| Formula | Symmetry | System | Theory | Remark | Result | experiment |
|---|---|---|---|---|---|---|
| LiAg2Ga | #225 | - | DFT (LDA) | - | volume per atom 15 Å^3/atom | - |
| V3PdCd8 | #123 | - | DFT-PBEsol | not the ground state | net magnetic moment μ 0.7 μB/atom | - |
| YTaO4 | #115 | at a pressure of 12 GPa | AM05 | - | volume per atom 11 Å^3/atom | YTaO4 (P2/c) at ambient pressure: volume = 12.22 Å³/atom (diffraction) |
| BiSb3Se2Te4 | #160 | (0001)-plane biaxial strain: -4.5% | PBE+D3(BJ) | - | volume per atom 29 Å^3/atom | - |
| cubic AlP | - | - | DFT-PBEsol | - | computed minimum vertical band gap 3.151 eV | smallest direct gap = 3.55 eV (300 K) |
| CdHgZn2S4 | #156 | (10-10)-plane biaxial strain: +1% | DFT-PBEsol | - | elastic strain energy 1.473 meV per atom; ⟨σ_∥⟩ (tension positive) 1.066 GPa | - |
| ZrTa3Si4 | #47 | - | LAK | doubtful: it includes the strain energy of another functional's geometry | formation energy per atom -0.2 eV per atom | - |
| Co4InTl | #187 | at a pressure of 6 GPa | DFT (r2SCAN) | - | net magnetic moment μ 1.0 μB/atom | - |
| GaAl5P3Sb3 | #8 | uniaxially strained by -2% along [010] | DFT (LDA) | - | largest P–ligand distance in the first coordination shell 2.458 Å; average lateral strain 0.524 % | - |
| VFe2Sn | Ama2 | - | DFT-PBE | - | volumetric mass density 8.050 g/cm³; mean nearest-neighbor separation 2.518 Å; a 4.293 Å; b 9.635 Å; c 5.613 Å; average distance from the Fe site to the atoms in its nearest-neighbour shell 2.693 Å | - |
| Bi4NO4I | C2/m | - | hybrid DFT (HSE06) | - | computed minimum vertical band gap 1.037 eV | - |
| MgCdZn2O4 | #38 | (001)-plane biaxial strain: +1.2% | DFT-PBE | doubtful | mean electronic dielectric constant ε_∞ 5.027; static refractive index n(0) averaged over directions 2.242 | - |
| YSc2In2N5 | #44 | (001)-plane biaxial strain: -1% | hybrid DFT (HSE06) | - | computed energy gap 2.0 eV | - |
| HfNi6Ge3Si3 | #187 | - | DFT (LDA) | doubtful: it includes the strain energy of another functional's geometry | formation energy per atom -0.5 eV per atom | - |
| Sc2InGaO6 | #187 | - | DFT-PBEsol | - | electron effective mass 0.39 m0 | - |
| Si2GeO6 | C2 | -3% biaxial strain in the (001) plane | vdW-DF2 | - | elastic strain energy 7.358 meV per atom; ⟨σ_∥⟩ (tension positive) -3.145 GPa | - |
| GeSiN2O | #8 | -2.25% biaxial strain parallel to (001), zero out-of-plane strain | HSE06@PBE | - | computed minimum vertical band gap 5.288 eV | - |
| GdScSi4 | I-4m2 | - | DFT-PBEsol | - | volumetric mass density 4.869 g/cm³; mean nearest-neighbor separation 2.522 Å; a 3.821 Å; c 14.70 Å; Sc-site bond length averaged over the 12 nearest neighbours 2.993 Å | - |
| Au3Zn3SnGe | #6 | - | DFT-PBEsol | - | volume per atom 18 Å^3/atom | - |
| hexagonal HfB2 | - | (0001)-plane biaxial strain: +0.8% | LDA (VWN)+SOC | - | density of states within about 0.2 eV of the Fermi energy 0.103 states/eV per atom | - |
| La2Mn3AuSi4 | P-4m2 | - | DFT-PBE | - | density of states within about 0.2 eV of the Fermi energy 0.697 states/eV per atom; degree of spin polarisation around E_F -20.31 %; maximum local spin moment 2.980 μB | - |
| HfTaGe2Si2 | #5 | - | vdW-DF-cx | - | density of states within about 0.2 eV of the Fermi energy 0.273 states/eV per atom | - |
| Tc2Al | #139 | uniaxially strained by -1.5% along [001] | DFT-PBEsol | without LO-TO splitting | highest optical phonon frequency at Γ 352 cm^-1 | - |
| SnSSe | - | 2D form, ε_biax = +1.2% in plane | PET-MAD-S 1.6+D3(BJ) (machine-learned potential) | - | elastic strain energy 3.285 meV per atom; mean in-plane stress (σ_xx + σ_yy)/2 (negative in compression) 1.059 N/m | - |
| carrollite (CuCo2S4) | - | - | DFT-PBEsol | - | lowest Γ-point phonon frequency excluding acoustic modes (imaginary reported as negative) 139.3 cm^-1 | - |
| CdZnSSe | #160 | (0001)-plane biaxial strain: -1% | Stillinger-Weber (force field) | - | elastic strain energy 1.974 meV per atom; ⟨σ_∥⟩ (tension positive) -1.353 GPa | - |
| HfGeSi4N8 | #6 | (001)-plane biaxial strain: -2.4% | HSE06@PBE | - | computed minimum vertical band gap 3.927 eV | - |
| NaLaHf2Se6 | #38 | - | DFT-PBE | - | directionally averaged hole effective mass (harmonic mean) 0.619 m0 | - |
| RuVCN | P3m1 | - | DFT (r2SCAN) | - | volume per atom 9 Å^3/atom | - |
| BaCaTi2O6 | #8 | - | DFT (r2SCAN) | - | volume per atom 12 Å^3/atom | - |
| MgZnSSe | #156 | - | DFT-PBE | - | formation energy per atom -1.0 eV per atom | - |
| LuLaIr6B4 | #191 | uniaxially strained by +3% along [0001], zero transverse strain | DFT-PBE | - | mean nearest-neighbor separation 2.409 Å; min. B–1NN distance 2.246 Å; largest B–ligand distance in the first coordination shell 2.310 Å | - |